{"compound": "zinc(II) oxide (ZnO)", "system": "+3% (11-20) biaxial strain, out-of-plane dimension fixed", "method": "HSE06@PBE", "calculated minimum direct band gap [eV]": 2.225, "lab value": "unstrained ZnO (P63mc): band gap 3.24 eV (powder, diffuse reflectance)"}
{"compound": "silver tetrafluoroaurate (AgAuF4)", "space_group": "No. 140", "system": "(001) biaxial strain, ε = +2%", "method": "vdW-DF-cx", "calculated minimum direct band gap [eV]": 0.736}
{"compound": "titanium orthosilicate (TiSiO4)", "space_group": "No. 216", "system": "external pressure of 4 GPa", "method": "GW (G₀W₀@PBE)", "calculated minimum direct band gap [eV]": 7.221}
{"compound": "LuGaAl2O6", "space_group": "No. 146", "method": "revPBE", "calculated minimum direct band gap [eV]": 3.604}
{"compound": "NaOH", "space_group": "R3m", "system": "+2.25% shear strain between [0001] and [11-20]", "method": "HSEsol", "calculated minimum direct band gap [eV]": 5.144}
{"compound": "silicon dioxide (SiO2)", "space_group": "No. 15", "method": "GLLB-SC", "calculated minimum direct band gap [eV]": 10.01, "lab value": "SiO2 (P42/mnm): optical gap 8.75 eV (single crystal, 290 K, optical absorption threshold)"}
{"compound": "gallium(II) sulfide (GaS)", "system": "isolated sheet", "method": "PBE+D3", "calculated minimum direct band gap [eV]": 2.382}
{"compound": "GaAl2SbAs2", "space_group": "I-4m2", "system": "at 6 GPa", "method": "GGA-PBE", "calculated minimum direct band gap [eV]": 1.220}
{"compound": "ordered Cd0.5Zn0.5O", "space_group": "No. 156", "method": "r²SCAN", "calculated minimum direct band gap [eV]": 0.246}
{"compound": "4H-SiC", "space_group": "P63mc", "system": "-3% uniaxial strain along [0001], other dimensions held", "method": "HSE", "calculated minimum direct band gap [eV]": 4.431, "lab value": "unstrained SiC (cubic, F-43m): smallest direct gap 6.0 eV (300 K)"}
{"compound": "Pb3S2Se", "space_group": "No. 164", "method": "AM05", "calculated minimum direct band gap [eV]": 0.429}
{"compound": "Ga3AlAs4", "space_group": "I-42m", "method": "rev-vdW-DF2", "calculated minimum direct band gap [eV]": 0.661, "lab value": "Ga0.75Al0.25As (alloy, F-43m): band gap 1.81 eV (film, 300 K, direct, reflectivity)"}
{"compound": "Ba2TiSnO6", "space_group": "No. 123", "system": "(001) biaxial strain, ε = -0.75%", "method": "HSE", "calculated minimum direct band gap [eV]": 4.100}
{"compound": "Sn2GeSi7", "space_group": "Cm", "system": "+2% biaxial strain in the (010) plane, other dimensions held", "method": "HSE06@PBE", "calculated minimum direct band gap [eV]": 1.099}
{"compound": "Li2TaAsO6", "space_group": "P4/m", "system": "on the lattice of Li2TaNbO6", "method": "HSE", "calculated minimum direct band gap [eV]": 2.221}
{"compound": "zinc blende beryllia", "method": "PBE0@PBE", "calculated minimum direct band gap [eV]": 9.928, "lab value": "BeO (wurtzite, P63mc): band gap 10.6 eV"}
{"compound": "SnSi3O8", "space_group": "Pmm2", "method": "GGA-PBE", "calculated minimum direct band gap [eV]": 3.087}
{"compound": "ordered W0.75Mo0.25Se1.5Te0.5", "space_group": "No. 156", "method": "HSE", "calculated minimum direct band gap [eV]": 1.544}
{"compound": "Rb2PtSi2", "space_group": "No. 164", "method": "HSE06@PBE", "calculated minimum direct band gap [eV]": 0.481}
{"compound": "silicon diselenide (SiSe2)", "space_group": "No. 154", "method": "HSE", "calculated minimum direct band gap [eV]": 2.514}
{"compound": "ScInSb2Te6", "system": "isolated sheet", "method": "GGA-PBEsol", "remark": "doubtful: the gap is so narrow that the bands may be crossed or inverted", "calculated minimum direct band gap [eV]": 0.712}
{"compound": "barium titanium oxide (BaTiO3)", "space_group": "No. 221", "system": "in the PbTiO3 lattice", "method": "PBE0", "calculated minimum direct band gap [eV]": 4.090, "lab value": "unstrained BaTiO3 (Pm-3m): band gap 3.41 eV (thermal gap from high-temperature equilibrium conductivity (above 600 C), conductivity minimum vs PO2)"}
{"compound": "hexagonal tungsten disilicide", "method": "HSE", "calculated minimum direct band gap [eV]": 1.152}
{"compound": "ScBi2SbTe6", "space_group": "No. 160", "system": "(0001) biaxial strain, ε = +2.4%", "method": "LDA", "calculated minimum direct band gap [eV]": 0.322}